{"compound": "Sr3NiTc2O9", "space_group": "P-3m1", "method": "HSE", "computed smallest direct band-gap energy Eg,dir [eV]": 1.16}
{"compound": "monoclinic NaLiCoCl₄", "space_group": "#5", "method": "HSE", "computed smallest direct band-gap energy Eg,dir [eV]": 4.55}
{"compound": "CaBi2O5", "space_group": "P21/c", "method": "HSE", "computed smallest direct band-gap energy Eg,dir [eV]": 2.16, "computed energy gap including spin-orbit interaction [eV]": 2.17, "computed smallest direct gap including spin–orbit coupling (SOC) [eV]": 2.17}
{"compound": "orthorhombic In₂BrCl", "space_group": "#38", "method": "HSE", "computed smallest direct band-gap energy Eg,dir [eV]": 1.69, "computed energy gap including spin-orbit interaction [eV]": 1.23}
{"compound": "monoclinic BaNbO(IO₃)₅", "space_group": "#9", "method": "HSE", "computed smallest direct band-gap energy Eg,dir [eV]": 4.30, "computed energy gap including spin-orbit interaction [eV]": 4.23, "computed smallest direct gap including spin–orbit coupling (SOC) [eV]": 4.27, "observed": "band gap 3.64 eV"}
{"compound": "rhombohedral InSn₃I₈", "space_group": "#166", "method": "HSE", "computed smallest direct band-gap energy Eg,dir [eV]": 0.70}
{"compound": "triclinic C₁₅H₁₃BrN₂", "space_group": "#2", "method": "HSE", "computed smallest direct band-gap energy Eg,dir [eV]": 3.94, "computed energy gap including spin-orbit interaction [eV]": 3.94}
{"compound": "rhombohedral La₂ZnTiO₆", "space_group": "#148", "method": "HSE", "computed smallest direct band-gap energy Eg,dir [eV]": 4.85, "computed energy gap including spin-orbit interaction [eV]": 4.85, "observed": "La2ZnTiO6 (P21/c): band gap 3.9 eV (powder, diffuse reflectance)"}
{"compound": "C15H13BrO4", "space_group": "P-1", "method": "r²SCAN+rVV10", "computed smallest direct band-gap energy Eg,dir [eV]": 4.03}
{"compound": "monoclinic RbGa₃S₅", "space_group": "#14", "method": "HSE", "computed smallest direct band-gap energy Eg,dir [eV]": 3.78, "computed energy gap including spin-orbit interaction [eV]": 3.78}
{"compound": "Cs2KInCl6", "space_group": "Fm-3m", "method": "HSE", "computed smallest direct band-gap energy Eg,dir [eV]": 5.18, "computed energy gap including spin-orbit interaction [eV]": 5.16}
{"compound": "CsLiCeBr5", "space_group": "C2/c", "method": "r²SCAN+U", "computed smallest direct band-gap energy Eg,dir [eV]": 2.12}
{"compound": "orthorhombic CaCrSi₂O₆", "space_group": "#61", "method": "HSE", "computed smallest direct band-gap energy Eg,dir [eV]": 3.99}
{"compound": "monoclinic Mg₂HfTiN₄", "space_group": "#10", "method": "HSE", "computed smallest direct band-gap energy Eg,dir [eV]": 1.56, "computed energy gap including spin-orbit interaction [eV]": 1.54, "computed smallest direct gap including spin–orbit coupling (SOC) [eV]": 1.54}
{"compound": "monoclinic RbAuS₃", "space_group": "#15", "method": "HSE", "computed smallest direct band-gap energy Eg,dir [eV]": 2.95, "computed energy gap including spin-orbit interaction [eV]": 2.77, "computed smallest direct gap including spin–orbit coupling (SOC) [eV]": 2.91}
{"compound": "triclinic NaPO₂F₂", "space_group": "#2", "method": "HSE", "computed smallest direct band-gap energy Eg,dir [eV]": 7.22, "computed energy gap including spin-orbit interaction [eV]": 7.22}
{"compound": "orthorhombic PbEuZr₂O₆", "space_group": "#44", "method": "HSE", "computed smallest direct band-gap energy Eg,dir [eV]": 1.91}
{"compound": "tetragonal Cs₃CdCl₅", "space_group": "#140", "method": "r²SCAN+rVV10", "computed smallest direct band-gap energy Eg,dir [eV]": 4.13}
{"compound": "hexagonal BaHfSi₃O₉", "space_group": "#188", "method": "GW (G0W0 from r²SCAN)", "computed smallest direct band-gap energy Eg,dir [eV]": 7.87, "VBM quasiparticle weight Z": 0.80, "Z_CBM": 0.87, "computed energy gap including spin-orbit interaction [eV]": 7.65, "computed smallest direct gap including spin–orbit coupling (SOC) [eV]": 7.86}
{"compound": "orthorhombic KNb₃O₆(TeO₃)₂", "space_group": "#57", "method": "HSE", "computed smallest direct band-gap energy Eg,dir [eV]": 3.95, "computed energy gap including spin-orbit interaction [eV]": 3.86, "computed smallest direct gap including spin–orbit coupling (SOC) [eV]": 3.94}
{"compound": "monoclinic FrV₂Br₆", "space_group": "#12", "method": "HSE", "computed smallest direct band-gap energy Eg,dir [eV]": 1.14}
{"compound": "KNaGdTaO5", "space_group": "P4/nmm", "method": "HSE", "computed smallest direct band-gap energy Eg,dir [eV]": 4.86, "computed energy gap including spin-orbit interaction [eV]": 4.85}
{"compound": "Ba4CaIr3O12", "space_group": "C2/m", "method": "HSE", "computed smallest direct band-gap energy Eg,dir [eV]": 0.57}
{"compound": "Li5BiSi2O8", "space_group": "C2", "method": "HSE", "computed smallest direct band-gap energy Eg,dir [eV]": 3.97, "computed energy gap including spin-orbit interaction [eV]": 3.21, "computed smallest direct gap including spin–orbit coupling (SOC) [eV]": 3.43}
{"compound": "monoclinic Rb₂U₂SnSe₆", "space_group": "#12", "method": "HSE", "computed smallest direct band-gap energy Eg,dir [eV]": 1.85}
{"compound": "tetragonal Ba₂GaO₃F", "space_group": "#129", "method": "HSE", "computed smallest direct band-gap energy Eg,dir [eV]": 4.27, "computed energy gap including spin-orbit interaction [eV]": 3.82}
{"compound": "triclinic C₆H₁₀N₈O₅", "space_group": "#2", "method": "HSE", "computed smallest direct band-gap energy Eg,dir [eV]": 4.59, "computed energy gap including spin-orbit interaction [eV]": 4.51}
{"compound": "LaBiS3", "space_group": "P21/m", "method": "HSE", "computed smallest direct band-gap energy Eg,dir [eV]": 1.97, "computed energy gap including spin-orbit interaction [eV]": 1.43, "computed smallest direct gap including spin–orbit coupling (SOC) [eV]": 1.50}
{"compound": "rhombohedral RbZnP₃O₉", "space_group": "#155", "method": "HSE", "computed smallest direct band-gap energy Eg,dir [eV]": 6.95, "computed energy gap including spin-orbit interaction [eV]": 6.91}
{"compound": "monoclinic Eu(NH₃)₂Br₂", "space_group": "#12", "method": "r²SCAN+rVV10", "computed smallest direct band-gap energy Eg,dir [eV]": 0.63}
{"compound": "tetragonal Fr₂CaI₂Cl₂", "space_group": "#139", "method": "HSE", "computed smallest direct band-gap energy Eg,dir [eV]": 5.20, "computed energy gap including spin-orbit interaction [eV]": 4.81, "computed smallest direct gap including spin–orbit coupling (SOC) [eV]": 4.81}
{"compound": "Tl2AgF7", "space_group": "Cmmm", "method": "HSE", "computed smallest direct band-gap energy Eg,dir [eV]": 2.85, "computed energy gap including spin-orbit interaction [eV]": 2.69, "computed smallest direct gap including spin–orbit coupling (SOC) [eV]": 2.69}